Computed values

[GGA-PBEsol] TiSrBa5O8 (No. 71) (remark: doubtful: the cell and its end members may not have kept one structure): alloy formation enthalpy from the Fm-3m parent compounds Sr6TiO8 and Ba6TiO8 = 9.953 meV atom⁻¹
[LDA] HgCd2O3 (No. 44), (010)-oriented surface, slab thickness = 5.4 Å: conduction band minimum below the vacuum level = 5.45 eV
[BEEF-vdW] AgPt4Ca (No. 216), neutral Ag_Pt, 24-atom supercell, referenced to the pure elements (remark: doubtful: it includes the strain energy of another functional's geometry): defect formation energy = 0.91 eV
[r²SCAN] AgPt2 (No. 11): lattice parameter a = 8.123 Å, lattice parameter b = 2.782 Å, cell parameter along the c axis = 8.389 Å, density ρ = 17.45 g/cm3, average nearest-neighbour interatomic distance = 2.758 Å, conventional-cell β = 90.61 degrees
[HSE] BiAlPt2ZrHf (No. 82) (remark: doubtful: it includes the strain energy of another functional's geometry): alloy formation enthalpy from the I-42d parent compounds Zr2Pt2AlBi and Hf2Pt2AlBi = -0.215 meV atom⁻¹
[MS1] Ga2Al2Li4Te5Se3 (No. 1) (remark: doubtful: it includes the strain energy of another functional's geometry): E_f = -0.86 eV atom⁻¹
[HSE] RuH (Fm-3m), Fe substituting for Ru, 1 in 16: average DOS within approximately ±0.4 eV of the Fermi level = 0.414 states/eV per atom, spin polarization near the Fermi level = -8.73 %, total magnetic moment per cell = 2.422 Bohr magnetons, maximum local spin moment = 3.395 Bohr magnetons
[HSE] BiSnSc4N2 (No. 187), (11-20)-oriented surface, slab thickness = 6.6 Å: average DOS within approximately ±0.2 eV of the Fermi level = 0.523 states/eV per atom
[r²SCAN] Ba2OFAt (No. 12), Na_Ba (5-fold site), 1/12 substitution: substitutional energy = 4.28 eV
[r2SCAN+D3(BJ)] chalcopyrite ZnGeP2 (No. 122), Au_Ge, 1/8 substitution (remark: doubtful): substitutional energy = 2.12 eV
[HISS] Al2Cu3Ti5 (No. 156), neutral Va_Al (site 1 of 2), 40 atoms/cell: average DOS within approximately ±0.4 eV of the Fermi level = 0.510 states/eV per atom
[GGA-PBEsol] HoOH (No. 216), (110)-oriented surface, slab thickness = 3.7 Å: maximum local spin moment = 3.806 Bohr magnetons
[r²SCAN] CsCl-type CoSi (No. 221), Ti_Co, 6.25% Ti doping (remark: doubtful): average DOS within approximately ±0.4 eV of the Fermi level = 0.314 states/eV per atom, spin polarization near the Fermi level = -7.64 %, total magnetic moment per cell = 11.05 Bohr magnetons, maximum local spin moment = 0.951 Bohr magnetons
[GGA-PBEsol] TlFr4F5 (No. 79), Cl_F (5-fold site), 1/15 substitution: substitutional energy = 1.73 eV
[r²SCAN] AgPd2Ti2 (No. 127), (100)-oriented surface, slab thickness = 11.1 Å: average nearest-neighbour interatomic distance = 2.644 Å, film thickness measured between the outermost atomic centers = 9.466 Å, shortest interatomic distance = 2.541 Å
[optPBE-vdW] Ga2Ag2STe3 (No. 5), Sb_Te (site 1 of 2), 1/12 substitution: theoretical largest spacing between adjacent energy levels near the Fermi level = 0.232 eV, theoretical occupied-unoccupied gap = 0.025 eV
[GGA-PBEsol] RhMn4Ta (No. 216), Cr_Mn, 1/16 substitution: substitutional energy = 0.16 eV
[GGA-PBEsol] Pd3S2 (No. 155), (0001)-oriented surface, slab thickness = 10.3 Å: work function Φ = 5.39 eV
[optB88-vdW] Ti2HfMg3N6 (No. 12), (010)-oriented surface, slab thickness = 13.8 Å: valence band maximum below the vacuum level = 4.44 eV
[HSE] NiSrBaF6 (No. 156): volume = 13.7 Å³ per atom
[r2SCAN+D3(BJ)] SbSe (C2/m): average DOS within approximately ±0.2 eV of the Fermi level = 0.072 states/eV per atom
[r²SCAN] Zr2MnIn2S6 (No. 12), Pb_In, 1/6 substitution (remark: not the ground state): lattice parameter a = 6.395 Å, lattice parameter b = 11.13 Å, cell parameter along the c axis = 7.631 Å, ⟨d⟩ from the doped site to its 6 NNs = 3.017 Å, change in cell volume per atom = -1.650 %
[HSEsol] CaRuCoSi2 (I-4m2), (100) surface, 10.0 Å film: average DOS within approximately ±0.2 eV of the Fermi level = 0.373 states/eV per atom
[HSE] Zr2Hf2CN (No. 65), Se_N, 1/4 substitution: substitutional energy = 2.71 eV
[r2SCAN+D3(BJ)] MoNbS3Se (No. 6), ultrathin sheet, thickness 1 layer: E_f = -0.99 eV atom⁻¹
[HSE] Sc5SiSeS3 (No. 8): E_f = -1.78 eV atom⁻¹
[LDA] Ti2BrI5 (No. 38), Te_I (site 3 of 3), 1/20 substitution (remark: doubtful: differences from other cells or methods may come from unequal k-meshes, smearings or other settings): theoretical occupied-unoccupied gap = 0.000 eV
[optB86b-vdW+SOC] BaMnIrAs2 (I-4m2) (remark: not the ground state): magnetization M = 0.51 μ_B/atom
[GGA-PBEsol] NbScGe (No. 139), (001)-oriented surface, slab thickness = 22.2 Å: average DOS within approximately ±0.2 eV of the Fermi level = 0.909 states/eV per atom
[optB88-vdW] Sc3Ni7P4 (C2/m), Pt substituting for Ni (site 2 of 4), 1 in 14 (remark: doubtful: it includes the strain energy of another functional's geometry): substitutional energy = 0.20 eV
[HSE12] GeP (No. 160), ultrathin sheet, layer count 2: theoretical minimum direct band gap = 2.791 eV; vs experiment: bulk GeP (C2/m): band gap 0.9 eV
[BEEF-vdW] D019 SnTi3 (No. 194): average DOS within approximately ±0.2 eV of the Fermi level = 1.130 states/eV per atom